First-principles data

| crystal | space group | measured | theory | remark | result |
|---|---|---|---|---|---|
| LaYOsIr₃ | R3̄m | - | r²SCAN | - | shear modulus 56 GPa; modulus of elasticity in tension 152 GPa |
| Li₅BO₄ | Pmmn | - | HSE | - | calculated VBM–CBM gap 7.31 eV |
| Zr2AgIn | P4/mmm | - | r²SCAN | - | formation enthalpy -0.22 eV atom⁻¹ |
| Na₂SiS₃ | Cc | - | r2SCAN+rVV10 | - | net magnetic moment μ 0.00 Bohr magnetons per atom |
| Mn₅Be₇ | P3̄m1 | - | r²SCAN | - | largest site-resolved magnetic moment 3.18 μB; Js 0.00 T; magnitude of the spin polarisation of the Fermi-level density of states 0.0 % |
| TlYSe₂ | R3̄m | - | r2SCAN with spin-orbit coupling | - | r2SCAN spin splitting at the valence band maximum 0.000 meV; Rashba parameter at the VBM (r2SCAN) 0.00 eV Å; CBM spin splitting (r2SCAN) 0.000 meV; αR (CBM, r2SCAN) 0.00 eV Å; valence-band-edge valley splitting calculated with r²SCAN 0.000 meV |
| RbMn₂F₇ | Cmce | - | the learned potential PET-OMATPES, at its own relaxed structure and not DFT's | - | MLIP-relaxed volume 12.78 Å³/atom; MLFF-predicted E_form after MLFF relaxation -2.848 eV atom⁻¹; energy relative to competing phases from a machine-learning potential at its own optimized geometries 119 meV/atom |
| AlB₃O₆ (aluminium metaborate) | C2 | - | GGA-PBE | - | calculated VBM–CBM gap 5.56 eV |
| Cs₃Co₂O₅ | P2₁/m | - | r2SCAN+U | - | calculated minimum direct band gap 1.83 eV |
| Na₂BiO₂Cl | P1̄ | - | HSE06+D3 | - | mean atomic volume 17.3 Å³/atom |
| BaI₈ | Cmme | - | GGA-PBE | - | calculated density 2.83 g cm⁻³; cohesive energy (E_coh) 1.98 eV atom⁻¹ |
| InS (indium(II) sulfide) | C2/m | InS (orthorhombic, Pnnm): density 5.2 g/cm³ (298 K) | GGA-PBE | - | calculated density 4.01 g cm⁻³; formation energy with respect to competing phases 35 meV/atom; cohesive energy (E_coh) 3.19 eV atom⁻¹ |
| Tl₄CdO₃ | P3m1 | - | r²SCAN | - | mean atomic volume 22.6 Å³/atom |
| Cu₃TeSe₃Cl | R3m | - | HSE | - | calculated minimum direct band gap 1.69 eV |
| Li₅Ni₂F₁₂ | C2 | - | r2SCAN+U | - | mean atomic volume 9.4 Å³/atom |
| MnI₂ (manganous iodide) | Pnnm | MnI2 (P-3m1): formation enthalpy -248 kJ/mol (298 K) | r2SCAN+U+rVV10 | - | formation enthalpy -0.79 eV atom⁻¹ |
| Cr3C2 | Pnma | shear modulus 182 GPa (polycrystal, ultrasonic interferometry), Young's modulus 373 GPa (orthorhombic, ceramic) | r²SCAN | - | shear modulus 166 GPa; modulus of elasticity in tension 401 GPa |
| DyPt₂Al | P6₃/mmc | - | r²SCAN | 4f moments left out | net magnetic moment μ 0.00 Bohr magnetons per atom |
| Lu₂PtHgSn₂ | R3m | - | HSE | - | formation enthalpy -0.88 eV atom⁻¹ |
| SrCu₂B₂C | I4/mmm | - | r²SCAN | - | mean atomic volume 12.3 Å³/atom |
| LiBeBN2 | Cccm | - | r²SCAN | - | mean atomic volume 9.8 Å³/atom |
| TiCo₂Zn | Fm3̄m | - | GGA-PBE | - | calculated density 7.86 g cm⁻³; formation energy with respect to competing phases -91 meV/atom; cohesive energy (E_coh) 4.46 eV atom⁻¹; DOS at the Fermi level 0.18 per eV per atom |
| Lu₃Ni₂CuAl₃ | P6̄2m | - | r²SCAN | - | mean atomic volume 17.2 Å³/atom |
| Co₃F₈ | P2 | - | r2SCAN+U | - | formation enthalpy -2.15 eV atom⁻¹ |